Crystal	Space group	System	Functional	Remark	Result	observed
rhombohedral Zr3CN	R3c	neutral missing N atom, supercell size: 30 atoms	r2SCAN	-	average nearest-neighbor outward relaxation at the defect site 0.080 Å; displacement d_max of the most displaced host atom 0.095 Å	-
tetragonal SrPbZrTiO6(100)	I-4	film 11.4 angstroms in thickness	PBE	-	average distance from each atom to its closest neighbor 2.062 Å; extent of the slab's atomic coordinates along the surface normal 10.60 Å; shortest nearest-neighbor distance 1.774 Å	-
orthorhombic MoW2VS8	Pmm2	-	GFN1-xTB (tight binding)	doubtful: it relaxed to a cell whose proportions differ from the given one's by over 8%	D(E) averaged from about 0.4 eV below to about 0.4 eV above EF 0.383 states/eV per atom; Voigt–Reuss–Hill shear modulus 26.08 GPa; Young's modulus E in the Hill approximation 67.16 GPa; ω_max(Γ) of the simulation cell 434.7 cm⁻¹; formation energy referenced to the Pmm2 phases of W3VS8 and Mo3VS8 -6.388 meV/atom; Poisson's ratio (Voigt–Reuss–Hill average) 0.287	-
Na2BiNbO6	Fm-3m	-	HSE06@PBE	-	calculated VBM–CBM gap 2.7 eV	-
tetragonal ZrO2(100)	-	film 9.1 angstroms in thickness	HSE06	-	ionization potential (IP) 6.0 eV	-
hexagonal Gd2O3	P-3m1	-	LDA	-	calculated VBM–CBM gap 2.8 eV	Gd2O3 (Ia-3): band gap 5.3 eV (approximate)
tetragonal LaIrSi3	I4mm	neutral O interstitial, supercell size: 25 atoms	PBE	-	D(E) averaged from about 0.4 eV below to about 0.4 eV above EF 0.300 states/eV per atom	-
rhombohedral GaTaC2	R3m	neutral missing Ta atom, 28-atom supercell, elemental reference states	PBE	doubtful	formation energy 8.2 eV	-
rhombohedral CoPtSi4	R-3m	neutral native Pt interstitial, supercell size: 24 atoms	PBEsol	-	D(E) averaged from about 0.4 eV below to about 0.4 eV above EF 0.224 states/eV per atom	-
monoclinic Al6Ga2P7Sb	Cm	-	PBE	-	mass per unit volume 3.036 g/cm³; average distance from each atom to its closest neighbor 2.398 Å; unit cell dimension a 26.84 Å; b lattice parameter 3.947 Å; cell parameter along the c axis 6.831 Å; conventional unit cell angle β 104.7 °	-
rhombohedral Ga2PSb	R3m	neutral Li interstitial, 32-atom supercell, elemental reference states	PBEsol	doubtful: it includes the strain energy of another functional's geometry	formation energy -0.2 eV	-
CaF2-type AuIn2	-	Pd at the Au position, 1-in-8 replacement	revPBE	doubtful	D(E) averaged from about 0.4 eV below to about 0.4 eV above EF 0.333 states/eV per atom	-
rhombohedral Ge7Si3	R3m	neutral missing Ge atom (site 3 of 7), Ge-rich limit, 30-atom supercell	PBE	doubtful: it includes the strain energy of another functional's geometry	formation energy 1.9 eV	-
tetragonal Rb4HCl3(110)	P4/mmm	film 16.2 angstroms in thickness	PBEsol	-	E_surf 0.1 J/m2	-
monoclinic HfTiO4	C2/m	-	PBEsol	-	mean atomic volume 13 Å3/atom	-
monoclinic Li8H6O6BrCl	Pm	-	PBE	-	formation energy referenced to the P21/m phases of Li4H3O3Br and Li4H3O3Cl 1.160 meV/atom	-
MnHgSeTe	P3m1	(11-20) surface, 6.6 Å film	HSE06	not the ground state	total magnetic moment per atom 1.2 Bohr magnetons per atom	-
monoclinic W2Mo3S3Se7	Cm	2D sheet, 1L	r2SCANh	-	calculated minimum direct band gap 2.105 eV	-
YAl2N3	Cmc21	-	PET-OMat-S (machine-learned potential)	-	mean atomic volume 13 Å3/atom	-
orthorhombic NbIrSi(100)	Pnma	film 9.6 angstroms in thickness	PBEsol	-	E_surf 3.4 J/m2	-
monoclinic KO3Cl	P21/m	-	HSE06@PBE	-	calculated largest gap near EF 7.276 eV; calculated energy of the lowest unoccupied state relative to the highest occupied state 7.276 eV	band gap 8.0 eV (reflection and photoemission yield spectra)
Ni3S4	I41/amd	neutral Ni-on-S antisite, 28-atom cell, Ni-rich	r2SCAN	-	formation energy 1.3 eV	-
Sn2S3Te	P3m1	Sb substituting for Te, 1 in 4	PBE+D3(BJ)	-	D(E) averaged from about 0.4 eV below to about 0.4 eV above EF 0.264 states/eV per atom	-
Pt2GeSi	Pmn21	(100) surface, 5.4 Å film	PBEsol	-	D(E) averaged from about 0.2 eV below to about 0.2 eV above EF 0.451 states/eV per atom	-